Computed values

1. C₂₈H₁₈P₆ in #2: rVV10 (remark: doubtful: it relaxed to a cell whose proportions differ from the given one's by over 8%) calculated electronic band gap 1.12 eV
2. AlBi₂Se₄ in #166, on the lattice of InBi2Se4: rVV10 density of states within about 0.2 eV of the Fermi energy 0.524 states/eV per atom, G_VRH 13.19 GPa, VRH Young's modulus 33.64 GPa, elastic modulus C11 52.23 GPa, elastic modulus C12 21.51 GPa, elastic modulus C13 15.24 GPa
3. TeSe₃O in #1, at 4 GPa: HSE06 calculated lowest direct bandgap 1.738 eV
4. Y₅Mo₂O₁₂ in #12: SevenNet-0 (machine-learned potential) volume 13.6 Å³/atom; vs measured: volume 13.10 Å³/atom (diffraction)
5. V3Pt in Pm-3m: LAK density of states within about 0.2 eV of the Fermi energy 1.492 states/eV per atom, avg. Fermi velocity vF 2.745 10⁵ m/s
6. ordered Ga₀.₂Al₀.₈As in #119: r²SCAN+rVV10 calculated electronic band gap 1.72 eV
7. Au4MnTe4 in I-42m: AM05 density of states within about 0.2 eV of the Fermi energy 0.424 states/eV per atom, spin polarization P close to the Fermi level 29.14 %, maximum spin magnetic moment on a single atom 3.879 μB
8. V₂Ti₃Si₄ in #14: PBEsol volume 14.1 Å³/atom
9. MnAu6Ag2 in C2/m: PET-OMat-S (machine-learned potential) bulk elastic modulus 118 GPa
10. rhombohedral KNbO₃ in #160: MACE-MPA-0 (machine-learned potential) E_form -2.60 eV atom⁻¹; vs measured: KNbO3 (orthorhombic perovskite, Amm2): formation enthalpy -1336 kJ/mol (powder, 298 K, oxide melt solution calorimetry with thermochemical cycle)
11. Sc₄IrCoNi₂ in #166: vdW-DF2 (remark: doubtful: it includes the strain energy of another functional's geometry) E_form -0.67 eV atom⁻¹
12. RbLiPb₂S₃ in #8: r2SCAN (remark: doubtful: it relaxed to a cell whose proportions differ from the given one's by over 8%) volume 29.9 Å³/atom
13. LiLuRhSb in #216: HSE06 calculated lowest direct bandgap 1.238 eV, harmonic average of the effective mass of holes over crystal directions 0.214 m_0
14. AlSb in #63: WC density of states within about 0.2 eV of the Fermi energy 0.329 states/eV per atom, avg. Fermi velocity vF 8.552 10⁵ m/s
15. Nb₂O₅ in #12, +3.38% shear strain between [100] and [010]: LMBJ harmonic average of the effective mass of holes over crystal directions 1.557 m_0
16. YCu₂GeP in #107: r2SCAN calculated density 6.663 g/cm3, mean NN distance 2.507 Å, unit-cell parameter a 3.974 Å, c-axis lattice parameter 10.09 Å, average distance from the Cu site to its 4 nearest neighbors 2.390 Å
17. Fe₅Al₃ in #229, +2% biaxial strain in the (001) plane, other dimensions held: PBEsol+SOC density of states within about 0.2 eV of the Fermi energy 1.072 states/eV per atom, maximum spin magnetic moment on a single atom 2.198 μB, maximum on-site orbital magnetic moment (absolute value) 0.049 μB
18. CuHg2AlTe4 in Pmn21: r2SCAN (remark: doubtful: two programs disagree under PBEsol) extinction coefficient k at 589 nm 1.139
19. rock-salt ZnO in Fm-3m, -1% uniaxial strain along [111]: r2SCAN volume 9.7 Å³/atom; vs measured: unstrained ZnO (P63mc): volume 11.90 Å³/atom (293 K, diffraction)
20. NaScRuH6 in F-43m: PBEsol elastic modulus C44 50.44 GPa, Poisson's ratio from the Hill-averaged bulk and shear moduli 0.226, longitudinal acoustic velocity (polycrystalline average) 6.157 km/s, shear sound speed (polycrystalline) 3.663 km/s, Debye temperature from elastic wave velocities 597.3 K
21. KCN in #160, at 10 GPa: RS-DDH calculated lowest direct bandgap 9.070 eV
22. Cr₇Pt in #139: r2SCAN (remark: doubtful) calculated density 8.466 g/cm3, mean NN distance 2.584 Å, unit-cell parameter a 4.233 Å, c-axis lattice parameter 12.24 Å, mean first-shell distance ⟨R⟩ for the Cr site 2.749 Å
23. C5F2BrI2N in P21/c, on the lattice of C5H2BrI2N: rVV10 calculated lowest direct bandgap 2.401 eV
24. BeO in Fm-3m: HSE06@PBE calculated electronic band gap 10.34 eV; vs measured: BeO (wurtzite, P63mc): band gap 10.6 eV
25. ordered Hf₀.₂₅Ti₁.₇₅N₂O in #44: PBEsol lowest Γ-point phonon frequency excluding acoustic modes (imaginary reported as negative) 99.83 cm⁻¹
26. Zr₂TaMn₃ in #123, -0.8% uniaxial strain along [001]: PBEsol unit-cell parameter a 3.103 Å, c-axis lattice parameter 9.276 Å, calculated density 9.823 g/cm3, mean NN distance 2.661 Å, minimum first-shell coordination distance d_min of Zr 2.695 Å, maximum first-shell Zr–neighbour separation r_max 2.731 Å
27. Sr₂BiTaO₆ in #225: vdW-DF-cx harmonic average of the effective mass of holes over crystal directions 0.351 m_0
28. SnMo2Se8 in P-3m1: rVV10 bulk elastic modulus 31 GPa
29. BaSbAsO₆ in #149: PBEsol (remark: without LO-TO splitting) ω_max(Γ) 677 cm⁻¹
30. Au₂CuP in #123: AM05 density of states within about 0.2 eV of the Fermi energy 0.414 states/eV per atom
31. InAlS2 in C2/m: HSE06 (remark: doubtful: it includes the strain energy of another functional's geometry) structural energy difference relative to the I4/mcm form 36.59 meV atom⁻¹
32. Pb4CdS3Se2 in I4/mmm, +2.4% uniaxial strain along [001], other dimensions held: PBEsol strain energy per atom 4.863 meV atom⁻¹, uniaxial stress (tension positive) 2.366 GPa